DFT results

diamond (C), at p = 4 GPa
functional: PET-OMAD-S (machine-learned potential)
volume: 5.6 Å³/atom
lab value: C (Fd-3m) at ambient pressure: volume = 5.67 Å³/atom (303 K, diffraction)

rock-salt LiCl (Fm-3m), +3% biaxial strain in the (110) plane
functional: LDA
volume: 16.1 Å³/atom
lab value: unstrained LiCl (Fm-3m): volume = 17.00 Å³/atom (diffraction)